crystal, symmetry, system, measured, theory, remark, maximum zone-center phonon frequency (no LO-TO splitting) [cm^-1]
rock-salt CsCl, Fm-3m, at 1 GPa, "CsCl (Pm-3m): highest zone-centre phonon 101 cm⁻¹ (film, far-infrared transmission)", PBE+D3(BJ), without LO-TO splitting, 114